| crystal | space group | system | experimental value | method | remark | result |
|---|---|---|---|---|---|---|
| strontium zirconium tin oxide (Sr₂ZrSnO₆) | Fm3̄m | - | - | SevenNet-0 (machine-learned potential) | - | average volume per atom 14.3 Å^3/atom |
| lanthanum zinc gallium arsenide (LaZn₂GaAs) | P4/nmm | - | - | PET-OMat-S (machine-learned potential) | - | average volume per atom 20.6 Å^3/atom |
| Ti-W-Ir-Cu compound Ti₃WIrCu₅ | Amm2 | pressure: 6 GPa | - | r2SCAN+rVV10 | - | N(E) within ~0.2 eV of EF 0.615 states/eV per atom |
| CaMgNH | I4₁md | - | - | GW (G₀W₀@PBE) | - | calculated minimum vertical band gap 2.683 eV |
| Ga₂PI | P3m1 | - | - | rVV10 | - | formation energy per atom -0.27 eV/atom |
| InSbPAs | Pmm2 | on the lattice of InGaPAs | - | PBEsol | - | N(E) within ~0.2 eV of EF 0.491 states/eV per atom |
| Ru3IrO8 | Cmmm | - | - | LAK | - | average volume per atom 10.9 Å^3/atom |
| BaSrNI | R3m | - | - | PBEsol | doubtful | hole eff. mass (directional harmonic avg.) 8.422 m₀ |
| Li₂SrTaNbO₇ | P4/mmm | - | - | PBEsol | - | calculated band gap 1.58 eV |
| H₂PbCr₂As₂O₁₀ | C2/m | - | - | LDA | - | conduction-band effective mass 0.87 m₀ |
| CrMnB4 | Pmmm | - | - | PBE | not the ground state; doubtful | formation energy per atom -0.31 eV/atom |
| Rb2HfF6 | P-3m1 | - | - | HSE06@PBE | - | calculated minimum vertical band gap 9.295 eV |
| W-Re compound WRe₇ | Pmmm | ε_[100] = +1.5%, uniaxial | - | PBEsol | - | N(E) within ~0.2 eV of EF 0.807 states/eV per atom; E(ε) − E(0) 4.695 meV per atom; axial stress under uniaxial loading (tensile positive) 6.739 GPa |
| rubidium hexafluorophosphate (RbPF₆) | R3̄ | - | - | r2SCAN+D4 | - | conduction-band effective mass 0.57 m₀ |
| VF3 | R-3c | - | - | PBEsol | - | magnetization M 0.50 μ_B/atom |
| face-centered cubic lanthanum | - | - | - | LDA | - | N(E) within ~0.2 eV of EF 1.703 states/eV per atom; average vF 4.456 10⁵ m/s; energy relative to hcp -34.04 meV per atom |
| rubidium thallium bromide (RbTlBr₄) | P2₁/c | - | - | PBEsol | - | hole eff. mass (directional harmonic avg.) 1.573 m₀; G_Hill 4.98 GPa; modulus of elasticity (Hill average) 13.37 GPa; Poisson's ratio (Voigt–Reuss–Hill average) 0.344; aggregate compressional wave velocity VP 2.126 km s⁻¹ |
| zinc thiogallate (ZnGa₂S₄) | R3m | - | - | MACE-MPA-0+D3(BJ) (machine-learned potential) | - | average volume per atom 19.9 Å^3/atom |
| tin tungsten oxide (SnWO₅) | Pm | biaxially strained by +0.5% in the (001) plane | - | PBEsol | - | average volume per atom 13.8 Å^3/atom |
| ordered InP₀.₅As₀.₅ | P3m1 | - | - | GW (G₀W₀@PBE) | - | calculated minimum vertical band gap 0.605 eV |
| iron manganese oxide (Fe₅MnO₈) | F4̄3m | - | - | PBE | - | density 5.138 g/cm^3; nearest-neighbor distance averaged over all atoms 1.941 Å; length of lattice vector a 8.422 Å; average distance from the Mn site to its 4 nearest neighbors 1.900 Å |
| wurtzite aluminum antimonide | - | - | AlSb (zincblende, F-43m): smallest direct gap 2.39 eV (0 K) | GW (G₀W₀@LDA) | - | calculated minimum vertical band gap 1.268 eV |
| InCu7O4 | C2/m | - | - | r2SCAN | - | lowest Γ-point phonon frequency excluding acoustic modes (imaginary reported as negative) 33.53 1/cm |
| niobium molybdenum sulfide (Nb₃MoS₈) | Cm | biaxially strained by -1.2% in the (100) plane | - | PBE+D3(BJ) | - | longest Nb–neighbour distance in the first coordination sphere 2.471 Å; strain perpendicular to the (100) plane 0.430 % |
| C5SnN8 | I-4 | at 6 GPa | - | PBEsol | - | ΔV/V0 -4.297 % |
| Ge2BiSbTe5 | Cm | - | - | PBE | doubtful: the gap is so narrow that the bands may be crossed or inverted | calculated band gap 0.02 eV |
| molybdenum niobium nitride (Mo₂NbN₃) | P6̄ | ε_[0001] = +1.5%, uniaxial | - | r2SCAN | - | length of lattice vector a 5.124 Å; unit-cell edge length c 2.934 Å; density 8.135 g/cm^3; nearest-neighbor distance averaged over all atoms 2.035 Å; min. N–1NN distance 1.970 Å; longest N–neighbour distance in the first coordination sphere 2.171 Å |
| ZrHfO4 | P4/mmm | - | - | HSEsol | - | calculated minimum vertical band gap 4.846 eV |
| ordered Cd₀.₅Zn₀.₅GeO₃ | R3 | - | - | GW (G₀W₀@PBE) | - | calculated minimum vertical band gap 3.720 eV |
| Ag-Al compound AgAl | Pmmn | biaxially strained by -1.2% in the (010) plane | unstrained AgAl (R-3m): volume 17.18 Å³/atom (diffraction) | RPBE | - | average volume per atom 17.2 Å^3/atom |
| titanium disulfide (TiS₂) | P3̄m1 | lattice parameters set to TiSe₂ values | - | PBE+D3(BJ) | - | nearest-neighbor distance averaged over all atoms 2.443 Å; average distance from the S site to its 3 nearest neighbors 2.443 Å |
| zirconium platinum sulfide (ZrPtS₄) | P2/m | ε_[010] = +3%, uniaxial | - | vdW-DF-C09 | - | conduction-band effective mass 0.45 m₀ |